With DFT (PBEsol), we obtain for Hf5Ir4Co in P4/mmm, #123 (remark: not the ground state) a formation energy of -0.75 eV per atom.
With DFT (PBEsol), we obtain for IrCo5Ag2 in Amm2, #38 a formation energy of 0.35 eV per atom.
With hybrid DFT (HSE06), we obtain for LaFe2CoC in P4/mmm (remark: doubtful: the cell isn't fully relaxed) a formation energy of 0.25 eV per atom.
With DFT (PBEsol), we obtain for FeBi2PbO6 in R3, #146 (R3 order with 29% unlike pairs) (remark: doubtful) a formation energy of -1.18 eV per atom.
With MACE-MPA-0 (machine-learned potential), we obtain for Hf2TaGe6 in C222 a formation energy of -0.35 eV per atom.
Calculations on Nb3CrAl2Si2 in P3m1, #156 with DFT (PBEsol) yield a formation energy of -0.04 eV per atom.
Calculations on CaSn2Cd3O6 in P4mm with PBEsol+D3(BJ) (remark: doubtful: it includes the strain energy of another functional's geometry) yield a formation energy of -1.25 eV per atom.
With SevenNet-0 (machine-learned potential), we obtain for Mn2IrAl2B2 in Cmmm (remark: doubtful: it relaxed to a cell whose proportions differ from the given one's by over 8%) a formation energy of -0.69 eV per atom.
As measured, LaMnO3 (Pnma) has a formation enthalpy of -1425 kJ/mol (298.15 K, experimental standard enthalpy). With LAK, we obtain for cubic perovskite lanthanum manganese oxide a formation energy of -3.08 eV per atom.
With rMS-RPBEl, we obtain for Ag7AuIn2Sb in Cm, #8 (remark: doubtful: it includes the strain energy of another functional's geometry) a formation energy of -0.05 eV per atom.
Calculations on Cu4CoSn2S7 in C2, #5 with mBEEF (remark: not the ground state; doubtful: it includes the strain energy of another functional's geometry) yield a formation energy of -0.39 eV per atom.
Calculations on MoRu5 in Cmmm, #65 with DFT (PBEsol) yield a formation energy of 0.06 eV per atom.
With DFT (LDA), we obtain for Cd3ZnSe2Te2 in R3m, #160 a formation energy of -0.34 eV per atom.
With DFT (PBEsol), we obtain for TaMo4Ni in P3m1 a formation energy of 0.35 eV per atom.
Calculations on RhCu3Al3 in R3m with DFT (PBEsol) yield a formation energy of -0.24 eV per atom.
With TM, we obtain for Cd3Zn3SSe5 in Cm (remark: doubtful: it includes the strain energy of another functional's geometry) a formation energy of -0.56 eV per atom.
With DFT (PBEsol), we obtain for ScCu7O12 in Im-3, #204 a formation energy of -0.87 eV per atom.
With r2SCAN+rVV10, we obtain for silver aluminum disulfide in Pna21, #33 (remark: doubtful: it includes the strain energy of another functional's geometry) a formation energy of -0.94 eV per atom.
Calculations on Lu3NiGa2Al3 in P-62m, #189 with OFR2 (remark: doubtful: it includes the strain energy of another functional's geometry) yield a formation energy of -0.71 eV per atom.
Calculations on IrPtCuAl3 in Pmm2, #25 with DFT (PBEsol) yield a formation energy of -0.18 eV per atom.
With DFT (r2SCAN), we obtain for FeCoCd in P63/mmc, #194 a formation energy of 0.43 eV per atom.
With DFT (PBEsol), we obtain for AuSnAs in C2 a formation energy of -0.08 eV per atom.
With DFT (r2SCAN), we obtain for MgZn3S3Te in P3m1, #156 a formation energy of -0.98 eV per atom.
Calculations on LuCoAl2 in Cmcm, #63 with hybrid DFT (HSE06) yield a formation energy of -0.43 eV per atom.
As measured, Ga2Te3 (F-43m) has a formation enthalpy of -193 kJ/mol (298 K, calorimetry). With PET-OMat-S (machine-learned potential), we obtain for Ga2Te3 in Fddd a formation energy of -0.15 eV per atom.
With rVV10, we obtain for TaSn2Se6 in C2/m, #12 a formation energy of -0.42 eV per atom.
Calculations on Na2LiCu3C6 in R32, #155 with PET-OMat-S+D3(BJ) (machine-learned potential) yield a formation energy of 0.40 eV per atom.
Calculations on C18Cl12 in C2/c, #15 with r2SCAN+D3(BJ) yield a formation energy of -0.04 eV per atom.
With rev-vdW-DF2, we obtain for Ta2SiSeTe in P3m1, #156 a formation energy of -0.40 eV per atom.
Calculations on CdSnBi2 in Pmmn, #59 with OFR2 (remark: doubtful: it includes the strain energy of another functional's geometry) yield a formation energy of 0.08 eV per atom.
Calculations on WV4C5 in P3m1, #156 with PET-MAD-S 1.6 (machine-learned potential) yield a formation energy of -0.09 eV per atom.
With TM, we obtain for Ag2Al in C2/c, #15 (remark: doubtful: it includes the strain energy of another functional's geometry) a formation energy of -0.06 eV per atom.